Simulation summary

Task: estimate the r²SCAN result for monoclinic K2(OH)Br (P21/m) (remark: without LO-TO splitting).
Answer: top optical phonon 3763 cm⁻¹

Q: What does r²SCAN+rVV10 give for CsPrS2 (P63/mmc) (remark: without LO-TO splitting)?
A: The top optical phonon is 278 cm⁻¹.

Q: What does r²SCAN give for CaCuTeF (P4/nmm) (remark: without LO-TO splitting)?
A: The top optical phonon is 290 cm⁻¹.

Q: What does r²SCAN+rVV10 give for monoclinic (H3O)Nd(SO4)2 (P21/c) (remark: without LO-TO splitting)?
A: The top optical phonon is 3296 cm⁻¹.

Q: What does r²SCAN give for hexagonal lithium peroxide (P-6m2) (remark: without LO-TO splitting)?
A: The top optical phonon is 840 cm⁻¹.
In experiments on Li2O2 (P63/mmc), the highest zone-centre phonon is 788 cm⁻¹ (powder, Raman).

Task: estimate the r²SCAN+rVV10 result for orthorhombic Sr2InTeS5 (Cmc21) (remark: has imaginary modes; without LO-TO splitting).
Answer: top optical phonon 344 cm⁻¹

Task: estimate the r²SCAN result for tetragonal Zn2SnGeAs4 (I-4) (remark: without LO-TO splitting).
Answer: top optical phonon 257 cm⁻¹

Task: estimate the r²SCAN result for triclinic ZnGa2Se3S (P1) (remark: without LO-TO splitting).
Answer: top optical phonon 335 cm⁻¹

Q: What does r²SCAN give for Li4Ge9O20 (C2) (remark: has imaginary modes; without LO-TO splitting)?
A: The top optical phonon is 928 cm⁻¹.

Task: estimate the r²SCAN result for monoclinic La3Re2O10 (C2/m) (remark: without LO-TO splitting).
Answer: top optical phonon 794 cm⁻¹

Q: What does r²SCAN give for tetragonal magnesium titanate (I4/mcm) (remark: has imaginary modes; without LO-TO splitting)?
A: The top optical phonon is 900 cm⁻¹.
In experiments on MgTiO3 (R-3), the highest zone-centre phonon is 714 cm⁻¹ (powder, 293 K, Raman spectroscopy).

Task: estimate the r²SCAN result for A15 vanadium-gallium (Pm-3n) (remark: without LO-TO splitting).
Answer: top optical phonon 283 cm⁻¹

Q: What does r²SCAN give for orthorhombic Rb2O2H2SeCl4 (Cmc21) (remark: without LO-TO splitting)?
A: The top optical phonon is 3803 cm⁻¹.

Task: estimate the r²SCAN result for cubic Fe9Co7 (Pm-3m) (remark: without LO-TO splitting).
Answer: top optical phonon 319 cm⁻¹

Q: What does r²SCAN give for monoclinic La2Te4O11 (C2/c) (remark: without LO-TO splitting)?
A: The top optical phonon is 790 cm⁻¹.

Task: estimate the r²SCAN result for Ruddlesden–Popper Sr4Ti3O10 (remark: without LO-TO splitting).
Answer: top optical phonon 737 cm⁻¹